crystal, symmetry, system, experiment, method, remark, result
LiTmTe2O6, "R3, #146", -, -, r²SCAN+rVV10, -, E_form -2.05 eV/atom
Be2RhMn, "Fm-3m, #225", -, -, DFT-PBE, -, maximum local magnetic moment 2.88 μB; magnetic polarization J 0.86 T; absolute value of the spin polarization at E_F 24 %; energy of the lowest non-ferromagnetic order relative to the ferromagnetic state 77 meV per magnetic atom
BiBaK, "Pnma, #62", -, -, r²SCAN+rVV10, -, E_form -0.90 eV/atom
LuTl3I6, "C2, #5", -, -, DFT-r2SCAN, -, mean atomic volume 47.4 Å³/atom
Tl2CaPb2Cu2O8, I4/mmm, -, -, DFT-r2SCAN, -, magnetization M 0.00 μ_B/atom
AuCuRb2I6, "C2/m, #12", -, -, HSEsol, -, computed E_g^dir 1.62 eV; crystallographic density D_x 5.01 g/cm^3; E_hull (compound itself excluded from the hull) 13 meV per atom
WTeSe, Cm, -, -, r²SCAN+rVV10, -, crystallographic density D_x 9.21 g/cm^3; E_hull (compound itself excluded from the hull) 33 meV per atom; E_coh 4.84 eV/atom
RhInS3, "R-3, #148", -, -, r²SCANh, -, E_form -0.70 eV/atom
ErH3 (erbium trihydride), "Fm-3m, #225", -, -, DFT-r2SCAN, -, mean atomic volume 8.1 Å³/atom
ordered Cs0.5Li0.5F, "C2/c, #15", -, -, DFT-PBE, -, computed E_gap 6.30 eV
SnSO4 (stannous sulfate), "P2_1/m, #11", -, -, DFT-HSE06, -, computed E_g^dir 5.38 eV
Na2LaBiTe4, P2/m, -, -, HSE06+D3, -, computed E_g^dir 2.12 eV; crystallographic density D_x 5.98 g/cm^3
NiGd, "Cmcm, #63", -, net moment = 3.6 μB/atom, DFT-PBE, -, magnetization M 0.00 μ_B/atom
AgDyS2, "R-3m, #166", -, -, DFT-HSE06, 4f levels left out, computed E_g^dir 3.15 eV
C40 vanadium disilicide, -, no spin, "VSi2 (P6222): formation enthalpy = -125.52 kJ/mol, or -0.43364 eV/atom (298 K)", DFT-r2SCAN, -, E_form -0.46 eV/atom
BaHgSe2, Pa-3, -, -, r²SCAN+rVV10, -, elastic shear modulus 10 GPa; Young's modulus of elasticity 27 GPa
VF2 (vanadium(II) fluoride), "P2_12_12, #18", -, -, r²SCAN+U+rVV10, -, current spin polarization along the optimal direction 0.0 %; largest altermagnetic band splitting 0.00 eV; mean altermagnetic band splitting 0.000 eV; energy by which the lowest altermagnetic ordering is favored over its best non-AM competitor -0.5 meV per magnetic atom
ScLiS2, "Cm, #8", -, -, DFT-r2SCAN, -, mean atomic volume 17.9 Å³/atom
ZnAl2O4 spinel, Fd-3m, -, "density = 4.62 g/cm³ (gahnite, 298 K)", DFT-r2SCAN, -, crystallographic density D_x 4.62 g/cm^3; E_hull (compound itself excluded from the hull) -66 meV per atom; E_coh 5.76 eV/atom
BaSbO3, "R-3, #148", -, -, DFT-r2SCAN, -, r2SCAN electronic dielectric constant 5.97
PSF3, P-3m1, -, -, r²SCAN+D4, -, crystallographic density D_x 1.86 g/cm^3; E_hull (compound itself excluded from the hull) 12 meV per atom
NaOH·3H2O, "Pc, #7", -, -, DFT-r2SCAN, -, mean atomic volume 7.6 Å³/atom
B6P (boron subphosphide), "R-3m, #166", -, "density = 2.597 g/cm³ (boron carbide type, 300 K, X-ray)", DFT-r2SCAN, -, crystallographic density D_x 2.61 g/cm^3; E_hull (compound itself excluded from the hull) -187 meV per atom; E_coh 6.12 eV/atom
MnLi2CsO4, "R3m, #160", -, -, r²SCAN+U, the magnetic order is undecided, maximum local magnetic moment 1.54 μB; magnetic polarization J 0.00 T; energy of the lowest non-ferromagnetic order relative to the ferromagnetic state 0.0 meV per magnetic atom